At the HSE06 level, Ta4CSb2P in P-3m1 shows a lowest optical phonon at the zone centre (negative if imaginary) of 58.73 cm⁻¹.

At the r2SCAN level, orthorhombic CaAuLi in Imm2 (under 6 GPa pressure) shows a lowest optical phonon at the zone centre (negative if imaginary) of 58.07 cm⁻¹.

At the r2SCAN level, rhombohedral MgGeN2 in R-3m ((10-10) plane strained biaxially by -1.5%) shows a lowest optical phonon at the zone centre (negative if imaginary) of 217.7 cm⁻¹, a mean lattice thermal conductivity at 300 K of 26.00 W/(m K), a lattice thermal conductivity across the c axis at 300 K of 28.68 W/(m K), a lattice thermal conductivity along the c axis at 300 K of 20.61 W/(m K) and a mean lattice thermal conductivity at 300 K with a single isotope of each element of 27.83 W/(m K).

At the r2SCAN level, rhombohedral PbB2SiO6 in R-3 (fixed PbB2GeO6 cell) shows a lowest optical phonon at the zone centre (negative if imaginary) of 69.60 cm⁻¹, a mean electronic relative permittivity of 3.655, a long-wavelength refractive index (mean over directions) of 1.912 and a birefringence (extraordinary less ordinary index) of -0.046.

According to rVV10, monoclinic MnSnS4 in P2/m has a lowest optical phonon at the zone centre (negative if imaginary) of 94.52 cm⁻¹.

At the PET-OMat-S (machine-learned potential) level, orthorhombic Mo2NiRh in Cmmm shows a lowest optical phonon at the zone centre (negative if imaginary) of 76.28 cm⁻¹.

At the r2SCAN level, monoclinic Ag2HgCl2Br2 in C2 (+2.25% shear deformation between [001] and [010]) shows a lowest optical phonon at the zone centre (negative if imaginary) of 15.11 cm⁻¹, a mean electronic relative permittivity of 3.892 and a long-wavelength refractive index (mean over directions) of 1.973.

According to PET-OMAD-S (machine-learned potential), AlNbO4 in P21212 has a lowest optical phonon at the zone centre (negative if imaginary) of 129.8 cm⁻¹, a mean lattice thermal conductivity at 300 K of 5.060 W/(m K) and a mean lattice thermal conductivity at 300 K with a single isotope of each element of 5.061 W/(m K). Experimentally, AlNbO4 (C2/m) has a thermal conductivity of 2 W/(m K) (polycrystal, 90.6% dense, 298 K, laser flash with DSC heat capacity).